CuAl3P2Se2 (P-4m2)
functional: an optimally tuned hybrid with spin-orbit coupling
calculated energy band gap: 2.19 eV

K4Sn3Se8 (Ccce)
functional: r2SCAN+rVV10
mass per unit volume: 4.10 g/cc
E_hull (compound itself excluded from the hull): -1 meV per atom
E_coh per atom: 3.32 eV atom⁻¹
experiment: K4Sn3Se8 (orthorhombic): density 4.06 g/cm³ (directly measured density)

Cu54Au11 (P-6)
functional: DFT (r2SCAN)
mean atomic volume: 12.6 Å^3/atom

GeV2O6 (P-1)
functional: hybrid DFT (HSE06)
ΔEf: -2.24 eV atom⁻¹

Co3CuGa4 (Pmmm)
functional: DFT (r2SCAN)
mass per unit volume: 8.89 g/cc
E_hull (compound itself excluded from the hull): 41 meV per atom
E_coh per atom: 3.82 eV atom⁻¹
D(EF): 0.26 per eV per atom

Sc3ZrO (Pm-3m), spin polarization neglected
functional: r2SCAN+rVV10
calculated energy band gap: 0.00 eV

PdZnIn (Pnma)
functional: r2SCAN+rVV10
shear modulus G: 43 GPa
modulus of elasticity in tension: 116 GPa

Ba3Al2P4 (Pnma), V_{Al}^{0} center
functional: DFT (r2SCAN)
change in total cell magnetization due to one vacancy: 1 μB

Zr8Mo15O60(SO4) (Cm)
functional: rev-vdW-DF2
mass per unit volume: 3.74 g/cc
E_hull (compound itself excluded from the hull): 15 meV per atom

FeTa2S6 (C2/m)
functional: r2SCAN+U+rVV10
remark: the magnetic order is undecided
maximum local moment m_max: 3.49 μB
magnetisation μ0M: 0.00 T

Sc5AsS4 (Immm)
functional: r2SCAN+rVV10
remark: 100% if the elements aren't told apart
dominant facet family's share of the equilibrium crystal shape (ECS) area: 67 %

Pd5CdAs (P4/mmm)
functional: DFT (r2SCAN)
ΔEf: -0.41 eV atom⁻¹

rock-salt MgS (Fm-3m)
functional: DFT (PBEsol)
ΔEf: -1.49 eV atom⁻¹
experiment: formation enthalpy -1.79 eV/atom (298 K, thermochemical tables)

CdAl4P4Se (R3m)
functional: r2SCAN+rVV10
ΔEf: -0.70 eV atom⁻¹

perovskite lanthanum lutetium oxide
functional: r2SCAN+U, at the excited state's structure
energy depth of the 5d state of trivalent cerium below the conduction-band edge: 0.80 eV

defect chalcopyrite zinc thiogallate
functional: hybrid DFT (HSE06)
calculated energy band gap: 3.55 eV

ZrTe2Br2 (C2/m)
functional: HSE06+D3
magnetization M: 0.00 Bohr magnetons per atom

thallium calcium chloride (Pnma)
functional: r2SCAN+U, scaled to measurement
r²SCAN+U emission energy Eem of Mn²⁺: 2.15 eV

Ag2SnSe3 (Cc), S_{i} center
functional: the study of a defect (r2SCAN+rVV10, against HSE06's band edges)
formation energy of the defect with the Fermi level at mid-gap, under growth conditions that favour it: 0.90 eV
interstitial E_f at EF = Eg/2 (elemental chemical potential): 0.73 eV

RhSb7Te16F48 (P1)
functional: r2SCAN+rVV10
mass per unit volume: 5.04 g/cc
E_hull (compound itself excluded from the hull): 126 meV per atom
E_coh per atom: 3.44 eV atom⁻¹
D(EF): 0.00 per eV per atom

DySeF (P4/nmm), (001) surface
functional: HSE06, as a correction to r2SCAN+rVV10
remark: 4f levels left out
HSE06 ionization potential: 6.60 eV
E_vac − E_CBM (HSE06, most stable face): 5.01 eV

B2 MgAu (Pm-3m)
functional: DFT (r2SCAN)
shear modulus G: 33 GPa
modulus of elasticity in tension: 89 GPa

VNiAs (Pnma)
functional: DFT (r2SCAN)
lowest antisite pair formation energy: 1.30 eV

CaSi (Pnma), no spin
functional: DFT (r2SCAN)
ΔEf: -0.60 eV atom⁻¹
experiment: CaSi (Cmcm): formation enthalpy -99.2 kJ/mol (give or take 0.023, at 298 K, from vapour pressures by Knudsen effusion)